Computed values

PBEsol gives bcc Fe (Im-3m) a c12 of 172.0 GPa, a c44 of 124.8 GPa, a largest local magnetic moment (spin contribution) of 2.111 Bohr magnetons, a Voigt-Reuss-Hill Poisson ratio ν_VRH of 0.301, a longitudinal sound speed in the polycrystalline material of 6.477 km s⁻¹ and a polycrystalline transverse sound velocity of 3.457 km s⁻¹. When Fe (Im-3m) is measured, the C12 is 134.7 GPa (bcc, single crystal, 298 K), the C44 is 112 GPa (bcc, single crystal, 298 K), the ordered moment is 2.2 μB (for Fe, neutron scattering), the Poisson's ratio is 0.288 (300 K), the longitudinal speed of sound is 5957 m/s (293 K, soft iron) and the transverse speed of sound is 3.24 km/s (α, 298 K).
MEAM (force field) gives tetragonal Fe2MnNi3 (P4/mmm) ((001) biaxial strain, ε = +1%) an energy relative to the unstrained structure of 2.161 meV atom⁻¹ and an avg. in-plane stress (+ = tension) of 2.929 GPa.